Calculated properties

PBEsol predicts that AuCu5Sn6 in No. 12 (+4.5% [001]/[010] shear strain) has a mean NN distance of 2.579 Å, a d_min(Cu–first shell) of 2.483 Å and a distance from copper to the furthest atom in its first coordination sphere of 2.812 Å.

LDA predicts that Li2AgCl in Cmcm has an average DOS within approximately ±0.2 eV of the Fermi level of 0.141 states/eV per atom.

HSE06 gives Rh2RuAl4 in No. 160 (+1% (0001) biaxial strain) a calculated energy gap of 0.00 eV.

r2SCAN gives Ru3Pt2Ag in Cm (remark: doubtful: it includes the strain energy of another functional's geometry) an enthalpy of formation of 0.18 eV per atom.

SOGGA11 gives Nb5MoSn2 in No. 115 a V/N of 18.4 Å³ per atom.

BLYP+D3(BJ) gives Mg3SSeTe in No. 44 an enthalpy of formation of -1.35 eV per atom.

HSE06 predicts that Zn2Hg2Se3S in No. 6 has a lowest photon energy hν with α ≥ 10 μm⁻¹ of 2.679 eV, a reflectivity at 589 nm of 21.05 %, an index of refraction at 589 nm of 2.661, an Im(ñ) at 589 nm of 0.280, an index of refraction at 193 nm of 2.752 and an Im(ñ) at 193 nm of 1.717.

HSE06 predicts that HfWS2Se2 in No. 164 has an average DOS within approximately ±0.2 eV of the Fermi level of 0.218 states/eV per atom.

MS-B86bl predicts that TaCoNi2 in No. 139 has an average DOS within approximately ±0.2 eV of the Fermi level of 1.249 states/eV per atom and a ⟨v_F⟩ of 1.466 10⁵ m/s.

r2SCAN predicts that MgLa2NiIn in P4/mmm (+1.5% shear strain between [110] and [001]) has a mean NN distance of 2.785 Å, a d_min(La–first shell) of 2.650 Å and a distance from lanthanum to the furthest atom in its first coordination sphere of 2.650 Å.

HSE06 predicts that monoclinic Ba2BiTaO6 (+1.5% axial strain along [001] at fixed cross-section) has a calculated minimum vertical band gap of 3.529 eV, a median ħω of optical transitions of 8.420 eV, a strain energy per atom of 2.234 meV atom⁻¹ and a uniaxial tensile stress (negative in compression) of 3.490 GPa. Measurements on Ba2BiTaO6 (R-3) find a band gap of 3.2 eV (film, 40 nm, optical absorption).

PBEsol gives Nb4CoPt3Al4 in No. 6 an enthalpy of formation of -0.57 eV per atom.

r2SCANh predicts that CsTmS2 in No. 166 ((0001)-plane biaxial strain: +2%, cell clamped out of plane) has a calculated energy gap of 0.00 eV.

HSE06 predicts that SrNi2P2 in No. 139 has a bulk modulus K of 67 GPa.

PBEsol gives ZnAuSb in No. 186 (+3% (0001) biaxial strain) an out-of-plane strain ε_⊥ for the (0001) orientation of -2.269 %.

r2SCAN predicts that Mg2PbGeO4 in No. 8 has a m_e* of 1.12 m_e.